{"compound": "VTcBr4Cl2", "space_group": "C2, No. 5", "method": "r2SCAN+U", "cell volume per atom [A^3/atom]": 28.2}
{"compound": "KAgC2O5", "space_group": "C2/c, No. 15", "method": "r2SCANh", "cell volume per atom [A^3/atom]": 14.6}
{"compound": "Li4TeO5", "space_group": "P-1", "observed": "volume 9.12 Å³/atom (diffraction)", "method": "DFT (r2SCAN)", "cell volume per atom [A^3/atom]": 9.1}
{"compound": "KIr4ZnGaAs2", "space_group": "P4/mmm, No. 123", "method": "DFT (r2SCAN)", "cell volume per atom [A^3/atom]": 18.0}
{"compound": "FeMoO4F", "space_group": "C2/c", "method": "PBE+U", "cell volume per atom [A^3/atom]": 15.7}
{"compound": "Ni6SiO8", "space_group": "Fm-3m, No. 225", "method": "r2SCAN+U", "cell volume per atom [A^3/atom]": 9.5}
{"compound": "ScCoSn", "space_group": "I41md", "system": "no spin", "method": "DFT (r2SCAN)", "cell volume per atom [A^3/atom]": 18.7}
{"compound": "LuHfTaO6", "space_group": "Imm2, No. 44", "method": "DFT (r2SCAN)", "cell volume per atom [A^3/atom]": 10.8}
{"compound": "TlCu2PtO4", "space_group": "I4/mmm, No. 139", "method": "r2SCAN+rVV10", "cell volume per atom [A^3/atom]": 12.9}
{"compound": "RbGeIO6", "space_group": "P312", "method": "r2SCAN+rVV10", "cell volume per atom [A^3/atom]": 15.4}
{"compound": "copper thiogallate", "space_group": "P-42c, No. 112", "observed": "CuGaS2 (I-42d): volume 18.72 Å³/atom (diffraction)", "method": "DFT (r2SCAN)", "cell volume per atom [A^3/atom]": 18.6}
{"compound": "BiSbF8", "space_group": "P21/m, No. 11", "method": "r2SCAN+D4", "cell volume per atom [A^3/atom]": 14.5}
{"compound": "RhBi3", "space_group": "Im-3, No. 204", "method": "DFT (PBE)", "cell volume per atom [A^3/atom]": 29.3}
{"compound": "thallium magnesium trichloride", "space_group": "Pm-3m, No. 221", "method": "DFT (r2SCAN)", "cell volume per atom [A^3/atom]": 24.6}
{"compound": "LiCu3TiS4", "space_group": "P-43m, No. 215", "method": "r2SCAN+rVV10", "cell volume per atom [A^3/atom]": 17.9}
{"compound": "KCu2MoF6", "space_group": "P312", "method": "r2SCAN+U", "cell volume per atom [A^3/atom]": 15.3}
{"compound": "BaMnIrO6", "space_group": "P312, No. 149", "method": "r2SCAN+U", "cell volume per atom [A^3/atom]": 14.5}
{"compound": "Li3Tl2", "space_group": "R-3m, No. 166", "method": "DFT (r2SCAN)", "cell volume per atom [A^3/atom]": 19.6}
{"compound": "CsBeAs", "space_group": "P63/mmc, No. 194", "method": "DFT (r2SCAN)", "cell volume per atom [A^3/atom]": 26.4}
{"compound": "LiRhSe2", "space_group": "R3m, No. 160", "method": "DFT (PBEsol)", "cell volume per atom [A^3/atom]": 19.4}
{"compound": "RuTe2", "space_group": "Pa-3", "observed": "volume 21.75 Å³/atom (diffraction)", "method": "optB86b-vdW", "cell volume per atom [A^3/atom]": 22.2}
{"compound": "Fe3PtN", "space_group": "Pm-3m", "method": "DFT (PBEsol)", "cell volume per atom [A^3/atom]": 10.9}
{"compound": "Co2VN3", "space_group": "Cmc21", "method": "DFT (r2SCAN)", "cell volume per atom [A^3/atom]": 10.8}
{"compound": "Ag2OsNbO6", "space_group": "C2, No. 5", "method": "DFT (r2SCAN)", "cell volume per atom [A^3/atom]": 13.8}